DFT results

We ran SevenNet-0 (machine-learned potential) on intermetallic Li₃LuBi₂ in P3̄m1, trigonal and found that its average volume per atom is 22 Å³ per atom.

We ran DFT-PBEsol on rock-salt NaF in Fm-3m (+0.8% biaxial strain in the (001) plane) and found that its average volume per atom is 13 Å³ per atom. Experiment gives unstrained NaF (Fm-3m) a volume of 12.44 Å³/atom (303 K, diffraction).

We ran PET-OMAD-S (machine-learned potential) on zirconium carbide (Zr₆C) in P3̄1m, trigonal and found that its average volume per atom is 20 Å³ per atom.

We ran PET-OMat-S (machine-learned potential) on MnCo3Pd2Ni2 in P-4m2 and found that its average volume per atom is 12 Å³ per atom.

When niobium ruthenium silicide (NbRuSi) in Pnma, orthorhombic is calculated with PET-OMat-S (machine-learned potential), the average volume per atom is 15 Å³ per atom.

When intermetallic CoIn₆ in P4/mmm, tetragonal ([100] axis strained uniaxially by -1%) is calculated with HISS, the average volume per atom is 23 Å³ per atom.

When H₈TiN₂F₆ in P3̄m1, trigonal is calculated with r2SCAN+D3(BJ), the average volume per atom is 8 Å³ per atom. In experiments on it, the volume is 8.39 Å³/atom (diffraction).

When Ir8Ni3 in C2/m is calculated with SOGGA11, the average volume per atom is 14 Å³ per atom.

We ran MACE-MPA-0 (machine-learned potential) on nickel selenide (Ni₂Se₃) in P2₁/m, monoclinic and found that its average volume per atom is 18 Å³ per atom.

We ran rev-vdW-DF2 on hafnium tin platinum telluride (HfSnPtTe₆) in P3m1, trigonal (at 1.5 GPa) and found that its average volume per atom is 28 Å³ per atom.

When intermetallic AlGa in Pm3̄m, cubic is calculated with DFT (r2SCAN), the average volume per atom is 17 Å³ per atom.

We ran LDA+SOC on Rb2PdH6 in Fm-3m (+1% biaxial strain in the (001) plane) and found that its average volume per atom is 16 Å³ per atom.

We ran HSE06+D3 on gallium aluminum sulfide (GaAlS₃) in Cmc2₁, orthorhombic (-0.75% (010) biaxial strain) and found that its average volume per atom is 19 Å³ per atom.

When CoPTe in P2₁3, cubic is calculated with DFT (r2SCAN), the average volume per atom is 17 Å³ per atom.

We ran DFT-PBEsol on lead hafnium sulfide (PbHfS₃) in R3̄c, rhombohedral and found that its average volume per atom is 23 Å³ per atom. Measurements on PbHfS3 (Pnma) find a volume of 23.40 Å³/atom (diffraction).

We ran DFT (r2SCAN) on Rb₂NbBr₂I₄ in I4/mmm, tetragonal and found that its average volume per atom is 40 Å³ per atom.